{"formula": "defect chalcopyrite zinc thiogallate", "sg": "I-4", "xc": "HSEsol", "mean atomic volume [Å³/atom]": 20.4}
{"formula": "La3LuSe6", "sg": "Pnnm", "xc": "rVV10", "unit-cell parameter a [angstrom]": 14.860, "lattice constant b [angstrom]": 17.913, "unit-cell edge length c [angstrom]": 4.216, "measured": "a = 14.62, b = 17.574, c = 4.154 Å (single crystal, 193 K, single-crystal X-ray diffraction, on the paper's own axes)"}